Calculated properties

Task: estimate the HSE12s result for cubic In1 Sc1 Y1 Zn1 (space group F4̄3m).
Answer: computed band gap 0.00 eV

Q: What does hybrid DFT (HSE06) give for monoclinic O7 Sc2 Zr2 (space group C2/m)?
A: The computed band gap is 6.03 eV.

Q: What does DFT (PBEsol) give for the (110) surface of cubic Mn1 Rh2 Zr1 (space group Fm3̄m) (4.4 Å thick film)?
A: The computed band gap is 0.00 eV.

Q: What does hybrid DFT (HSE06) give for hexagonal Rh3 Si1 Y2 (space group P6₃/mmc)?
A: The computed band gap is 0.00 eV.

Q: What does TM give for tetragonal Ca1 Hf1 Ir1 (space group P4/nmm)?
A: The computed band gap is 0.00 eV.

Task: estimate the HSE12s result for the (001) surface of Li4SeO5 (space group C2/c) (11.6 Å film).
Answer: computed band gap 5.28 eV

Q: What does DFT (r2SCAN) give for a (001) thin film of Co5 Ni2 (~11 Å thick ({210} of the parent cubic lattice), outermost Co replaced by Ru)?
A: The computed band gap is 0.00 eV.

Task: estimate the hybrid DFT (HSE06) result for the (001) surface of MnP-type FeAs (space group Pnma) (5.9 Å film) (remark: not the ground state).
Answer: computed band gap 0.00 eV
Measurements on bulk FeAs (Pnma) find a band gap of 0 eV (metallic, no gap).

Q: What does HSE12 give for the (11-20) surface of Y2CN2O2 (space group P-3m1) (3.7 Å film)?
A: The computed band gap is 4.92 eV.

Q: What does hybrid DFT (HSE06) give for the (112̄0) surface of rhombohedral Ca2 Lu1 O6 Sb1 (space group R3̄) (5.7 Å thick film)?
A: The computed band gap is 3.77 eV.

Task: estimate the hybrid DFT (HSE06) result for tetragonal Co2 Rh1 (space group P4/nmm).
Answer: computed band gap 0.00 eV

Q: What does N12-SX give for an isolated sheet of monoclinic Ag1 Ga1 P2 S6 (space group C2) (2-layer)?
A: The computed band gap is 2.30 eV.

Q: What does DFT (r2SCAN) give for the (010) surface of monoclinic As1 Pd2 Te1 (space group P2₁/c) (6.4 Å thick film)?
A: The computed band gap is 0.00 eV.

Q: What does hybrid DFT (HSE06) give for α-cristobalite silica?
A: The computed band gap is 7.42 eV.
Experiment gives SiO2 (hexagonal, P3121) a band gap of 8.9 eV (direct).

Q: What does SCAN0 give for tetragonal Ag1 Hg2 In1 S4 (space group I4̄2m)?
A: The computed band gap is 1.61 eV.

Q: What does hybrid DFT (HSE06) give for the (110) surface of chalcopyrite CdSnSb₂ (4.6 Å thick film)?
A: The computed band gap is 1.19 eV.

Q: What does hybrid DFT (HSE06) give for the (010) surface of CoPt2Ge4 (space group C2/m) (8.3 Å film)?
A: The computed band gap is 0.00 eV.

Task: estimate the hybrid DFT (HSE06) result for orthorhombic Br1 Cs4 F1 H2 (space group Pmmm).
Answer: computed band gap 3.75 eV

Task: estimate the hybrid DFT (HSE06) result for the (101̄0) surface of hexagonal Bi1 Ir1 Y1 (space group P6̄2m) (19.7 Å thick film).
Answer: computed band gap 0.00 eV

Q: What does HISS give for the (100) surface of orthorhombic ordered GaP₀.₆As₀.₄ (space group Imm2) (5.9 Å thick film)?
A: The computed band gap is 1.21 eV.
When bulk GaP0.6As0.4 (alloy, F-43m) is measured, the band gap is 2.1 eV (300 K).

Q: What does DFT-LDA give for orthorhombic B2 Co1 Ni3 (space group Fmm2)?
A: The computed band gap is 0.00 eV.

Q: What does HISS give for SrCaAu2Ga2 (space group P-3m1)?
A: The computed band gap is 0.00 eV.

Q: What does DFT (PBEsol) give for the (100) surface of YSc4AlN6 (space group C2/m) (9.5 Å film) (remark: doubtful: the cell's symmetry or starting geometry may have kept it from a lower structure)?
A: The computed band gap is 0.31 eV.

Q: What does DFT (r2SCAN) give for tetragonal Ag1 Ca4 Pd1 (space group P4/mcc)?
A: The computed band gap is 0.00 eV.